First-principles data

With revTPSS, we obtain for Td-tungsten(IV) telluride a volume of 26.4 Å³/atom.
Calculations on yttrium gallium garnet (YGG) with PBE+D3 yield a volume of 11.7 Å³/atom. Experimentally, Y3Ga5O12 (Ia-3d) has a volume of 11.55 Å³/atom (diffraction).
With LAK, we obtain for K2Hg3Sn2S8 (Aea2) a volume of 29.1 Å³/atom. As measured, it has a volume of 27.20 Å³/atom (293 K, diffraction).
With PBE0, we obtain for LiBa4Ta3O12 (P6_3mc) a volume of 13.9 Å³/atom. As measured, it has a volume of 13.91 Å³/atom (diffraction).
With DFT (LDA), we obtain for Cd4As2Br3 (Pa-3) a volume of 26.6 Å³/atom. As measured, Cd4As2Br3 (Pa-3) has a volume of 27.95 Å³/atom (150 K, diffraction).
Calculations on LiAlO2 (P41212) with revPBE yield a volume of 11.0 Å³/atom. As measured, LiAlO2 (P41212) has a volume of 10.43 Å³/atom (345 K, diffraction).
With DFT-HSE06, we obtain for Heusler Mn2VAl (Fm-3m) a volume of 15.2 Å³/atom.
With r2SCAN0, we obtain for Be2(BO3)(OH) (Pbca) a volume of 8.1 Å³/atom. Experiment gives it a volume of 8.27 Å³/atom (diffraction).